* beta-Si3N4, initial structure: P63: vdW-DF2 calculated smallest direct gap 4.437 eV; vs experiment: Si3N4 (Fd-3m): band gap 4.85 eV (powder, soft X-ray emission and absorption)
* β-InGaO3: r2SCAN meta-GGA calculated smallest direct gap 2.357 eV; vs experiment: band gap 3.3 eV (β-Ga2O3 type, approximate)
* GeBiSbS4 in I-4m2: LAK calculated smallest direct gap 0.445 eV
* H in Cmmm, +0.75% shear strain between [010] and [100]: r2SCAN+D3(BJ) calculated smallest direct gap 9.482 eV; vs experiment: unstrained H2 (solid, P63/mmc): band gap 15.0 eV (solid molecular hydrogen)
* ordered Cd0.75Hg0.25Te in P3m1, (0001) biaxial strain, ε = +1%: HSE06@PBE calculated smallest direct gap 0.848 eV; vs experiment: Cd0.75Hg0.25Te (alloy, F-43m): optical gap 1.15 eV (film, electrodeposited as x = 0.72, annealed at 300 C with Hg loss, optical absorption)
* ordered Ga0.5Al0.5N in P3m1, uniaxially strained by +1% along [1-100]: DFT (PBE) calculated smallest direct gap 2.529 eV
* SnSe2 in P-3m1, keeping the SnS2 lattice: PBE+D3 (remark: doubtful: the gap is so narrow that the bands may be crossed or inverted) calculated smallest direct gap 1.194 eV; vs experiment: unstrained SnSe2 (CdI2 type, P-3m1): smallest direct gap 1.97 eV (single crystal, 77 K, allowed direct transitions, optical absorption edge)
* ordered MoS0.5Se1.5, 2D form, under an in-plane biaxial strain of +0.8%: r2SCAN meta-GGA calculated smallest direct gap 1.493 eV
* Bi2Sb2Se3STe2 in Pm, +2.25% shear strain between [100] and [010]: PBE+D3(BJ) calculated smallest direct gap 0.527 eV
* ordered GeS0.25Se0.75 in Pm, +1% uniaxial deformation along [001], cell otherwise fixed: rev-vdW-DF2 calculated smallest direct gap 0.961 eV
* sulvanite Cu3NbS4 in P-43m, uniaxially strained by +2% along [001]: DFT-LDA calculated smallest direct gap 2.067 eV
* K2Li3GaO4 in P21/c, (001)-plane biaxial strain: +1.6%, cell clamped out of plane: HSE06@PBE calculated smallest direct gap 4.915 eV
* ordered Cd0.25Zn0.75O in Amm2: GW (G₀W₀@PBE) calculated smallest direct gap 1.081 eV; vs experiment: Cd0.25Zn0.75O (alloy, P63mc): band gap 2.46 eV (film, near-band-edge luminescence)
* MgPbSe2 in R3m: DFT-LDA calculated smallest direct gap 1.500 eV
* tetragonal PbTiO3, (001) biaxial strain, ε = -1.6%: GW (G₀W₀@PBE) calculated smallest direct gap 4.274 eV
* Ge4SSeTe2 in Pm: GW (G₀W₀@PBE) calculated smallest direct gap 0.843 eV
* Li2CdSiO4 in C2221, uniaxially strained by +1.5% along [001]: DFT (PBE) calculated smallest direct gap 2.916 eV
* Sr2PbSnO6 in Fm-3m, on the lattice of Sr2RuSnO6: DFT-LDA calculated smallest direct gap 0.419 eV
* Sr2PbTiO6 in P4mm: DFT (PBE) calculated smallest direct gap 1.333 eV
* Ta2O5 in Cmmm, (001) biaxial strain, ε = +1.6%: HSE06@PBE calculated smallest direct gap 4.620 eV; vs experiment: unstrained Ta2O5 (Amm2): band gap 4.0 eV (powder, diffuse reflectance)
* SnSi2C3 in P3m1: HSE06@PBE calculated smallest direct gap 3.451 eV
* InGaAlSb3 in P3m1: LAK calculated smallest direct gap 0.389 eV
* HfPtSe4 in P2/m: HSE06 hybrid DFT (remark: doubtful) calculated smallest direct gap 1.199 eV
* PdSeS in Pca21, (001) biaxial strain, ε = +0.8%: HSEsol calculated smallest direct gap 1.101 eV; vs experiment: unstrained PdSeS (alloy, Pbca): band gap 0.65 eV
* Pb2SnZrO6 in Fm-3m: HSE06@PBE calculated smallest direct gap 3.675 eV
* InGaAl2N4 in Pm, uniaxially strained by +0.75% along [100]: HSE06@PBE calculated smallest direct gap 2.802 eV
* ordered Si0.5Ge0.25Sn0.25 in P-4m2, uniaxially strained by -2% along [001]: GW (G₀W₀@PBE) calculated smallest direct gap 0.523 eV
* WMo3SeTe7 in P3m1: rVV10 calculated smallest direct gap 0.728 eV
* ordered GaP0.6As0.4 in R3m: DFT (PBEsol) calculated smallest direct gap 1.023 eV; vs experiment: GaP0.6As0.4 (alloy, F-43m): smallest direct gap 2.16 eV (polycrystal, 1e+17 carriers per cm³, 300 K, electroreflectance)
* PdS in P42/mmc, keeping the PtS lattice: HSE06 hybrid DFT calculated smallest direct gap 1.086 eV; vs experiment: unstrained PdS (P42/m): band gap 1.6 eV
* wurtzite AlSb, (0001)-plane biaxial strain: +2.4%, cell clamped out of plane: HSE06@PBE calculated smallest direct gap 1.182 eV; vs experiment: unstrained AlSb (zincblende, F-43m): smallest direct gap 2.39 eV (at zone centre, extrapolated to 0 K)
* Cs2HfCl3I3 in R3m: PW91 calculated smallest direct gap 2.642 eV